First-principles data

According to PBE, lead zirconate titanate 50/50 (space group Pmm2) has an energy of formation of -2.40 eV/atom.
When AgI (iodargyrite, P63mc) is measured, the density is 5.683 g/cm³ (X-ray). At the PBE+D3(BJ) level, silver monoiodide (space group P6_3mc) (initial structure: P63mc) shows a lattice constant a of 4.436 Å, a lattice constant c of 14.60 Å, a density of 6.267 g/cm³, a mean distance to the nearest neighbour of 2.876 Å and a shortest distance from Ag to another atom of 2.875 Å.
At the PBEsol level, CaHfO6PbSn (space group F-43m) shows a volume of 13.4 Å³/atom.
According to MACE-MPA-0 (machine-learned potential), AlCo2Ti (space group P4/mmm) (+3% (110) biaxial strain) has an energy relative to the unstrained cell of 18.44 meV/atom and a mean in-plane stress, positive in tension of 7.970 GPa.
According to PBEsol, a 2D sheet of MoPtS4 has a work function of 5.27 eV.
At the r2SCAN level, IrNiRu2 (space group Pmm2) shows a density of states within about 0.2 eV of the Fermi level of 1.151 states/eV per atom and a mean Fermi velocity of 3.213 10⁵ m/s.
According to PBEsol, BaHg2Si2Te7 (space group Pc) has a mean distance from the Te site to its first shell of neighbours of 2.593 Å.
At the MACE-MPA-0 (machine-learned potential) level, GeHfO6Si (space group P2) shows a lowest optical phonon at the zone centre (negative if imaginary) of -73.77 cm⁻¹.
Measurements on NiSi (Pnma) at ambient pressure find a volume of 12.09 Å³/atom (diffraction). At the PBEsol level, B31 nickel monosilicide (pressure: 8 GPa) shows a volume of 11.3 Å³/atom.
At the PET-OMAD-S (machine-learned potential) level, Mg2ZnO3 (space group P-3m1) (+2% biaxial strain in the (0001) plane, other dimensions held) shows an energy relative to the unstrained cell of 8.160 meV/atom and a mean in-plane stress, positive in tension of 5.555 GPa.
According to r2SCAN, AuBiBr6Cs2 (space group P4/mmm) (pressure: 1 GPa) (remark: doubtful) has a density of states within about 0.2 eV of the Fermi level of 0.137 states/eV per atom.
According to r2SCAN+rVV10, AgIn3 (space group Immm) has a density of states within about 0.2 eV of the Fermi level of 0.368 states/eV per atom.
At the PBE level, PdSn4 (space group Ccce) (-1% [001] uniaxial strain) shows a theoretical band gap of 0.00 eV.
At the PBE level, CdNi3O4 (space group C2/m) (under +2.25% shear between [100] and [001]) shows a density of states within about 0.4 eV of the Fermi level of 0.199 states/eV per atom and a largest spin moment on one atom of 1.550 μB.
At the SevenNet-0+D3(BJ) (machine-learned potential) level, AlGaInO6Sc (space group R3) (-0.75% [0001] uniaxial strain) (remark: without LO-TO splitting) shows a top optical phonon of 658 cm-1.
At the SevenNet-l3i5 (machine-learned potential) level, Ca6GeO2Sn (space group P4/mmm) (+1.2% (001) biaxial strain) shows a volume of 22.4 Å³/atom.
At the HSE06@PBE level, AlAsInP (space group R3m) (+1% (10-10) biaxial strain) shows a theoretical smallest direct gap of 1.325 eV.
At the mBJ level, AlAuCr4S8 (space group F-43m) (ferromagnetic (001) planes stacked antiferromagnetically) shows a theoretical smallest direct gap of 1.327 eV.
At the PBEsol level, ordered In0.8Al0.2P (space group Imm2) (pressure: 2 GPa) shows a hole mass (harmonic mean over directions) of 0.183 m_e.
According to PBE, B4MnNb (space group Pmmm) has a net moment of 0.00 μB/atom.
According to PBEsol, LaPd2P2 (space group I4/mmm) (+1.2% biaxial strain in the (001) plane) has a strain normal to the (001) plane of -1.264 %.
According to PBE, Co7Fe8Ni (space group P4/mmm) (-1% (001) biaxial strain) has a volume of 11.4 Å³/atom.
According to MACE-MPA-0 (machine-learned potential), NbO4Ti (space group Cmmm) has an energy of formation of -2.89 eV/atom.
According to PET-OMAD-S (machine-learned potential), S5TaV (space group I4mm) (pressure: 3 GPa) has a volume of 28.9 Å³/atom.